When 2H-WS2 is calculated with MVS, the hole effective mass m_h* harmonically averaged over directions is 0.678 m₀. In experiments on WS2 (single layer, P63/mmc), the hole mass is 0.4 m_e (monolayer, film, 110 K, ARPES).
When LiRb2I3Br6 (No. 12) is calculated with DFT-PBEsol (remark: doubtful), the hole effective mass m_h* harmonically averaged over directions is 1.565 m₀.
We ran DFT-r2SCAN on SnLi2MgS4 (No. 111) (remark: doubtful) and found that its hole effective mass m_h* harmonically averaged over directions is 0.794 m₀.
When La2Te3 (No. 70) is calculated with MGGAC, the hole effective mass m_h* harmonically averaged over directions is 0.659 m₀.
When BiAgSiSe4 (No. 82) is calculated with MS2, the hole effective mass m_h* harmonically averaged over directions is 0.486 m₀.
We ran rev-vdW-DF2 on CuS2TaO7 (No. 63) and found that its hole effective mass m_h* harmonically averaged over directions is 5.515 m₀ and its optical transition energy (median) is 6.468 eV.
When α-Hg2MoO4 (C2/c) is calculated with DFT-r2SCAN, the hole effective mass m_h* harmonically averaged over directions is 0.589 m₀.
When ZrHf3S6Se2 (No. 12) is calculated with rev-vdW-DF2, the hole effective mass m_h* harmonically averaged over directions is 0.303 m₀.